DFT results

compound & space group & case & theory & remark & average volume per atom [Å³ per atom] & experimental value \\
\hline
tetragonal calcium copper oxide CaCu₂O₂ & I4₁/amd & +1.6% uniaxial strain along [110] & LDA & - & 12.3 & - \\
orthorhombic barium strontium zirconium oxide BaSrZr₂O₆ & Amm2 & - & rigid-ion Morse (force field) & doubtful & 14.6 & - \\
rhombohedral LaSbSc₂O₆ & R32 & at 4 GPa & PET-MAD-S 1.6 (machine-learned potential) & - & 12.7 & - \\
monoclinic ordered Sn₀.₅Ge₀.₅O₂ & P2₁/c & - & rigid-ion Morse (force field) & - & 10.6 & - \\
Cd3ZnS3Se & Pm & +0.75% uniaxial strain along [010] & PET-MAD-S 1.6 (machine-learned potential) & - & 24.7 & - \\
rhombohedral indium sulfide & R3̄m & - & PBE+D3(BJ) & - & 22.1 & In2S3 (R-3c): volume = 21.83 Å³/atom (diffraction) \\
tetragonal strontium zirconium tin oxide Sr₃Zr₂SnO₉ & P4/mmm & at 3 GPa & GGA-PBEsol & - & 13.7 & - \\
orthorhombic zirconium cobalt hydride & Cmcm & +1.5% biaxial strain in the (001) plane & MACE-MPA-0 (machine-learned potential) & - & 8.0 & - \\